## Hf5Sn3O [P63/mcm]
r²SCAN results
volume: 19.0 Å³/atom

## In3CuPt2Y3 [P-62m]
r²SCAN results
volume: 21.3 Å³/atom

## V2CoSi [Ama2]
r²SCAN results
volume: 11.9 Å³/atom

## C6H10FNO4 [P-1]
r²SCAN+rVV10 results
volume: 8.6 Å³/atom
experiment: volume = 9.07 Å³/atom (120 K, diffraction)

## C7H10CuO10 [P-1]
r²SCAN+rVV10 results
volume: 8.6 Å³/atom

## CrHgPb2O6 [P-1]
r²SCAN+rVV10 results
volume: 16.4 Å³/atom
experiment: volume = 16.56 Å³/atom (293 K, diffraction)

## AlRh8 [I4/mmm]
r²SCAN results
volume: 13.7 Å³/atom

## BaCu2Se3 [P21/m]
r²SCAN results
volume: 23.8 Å³/atom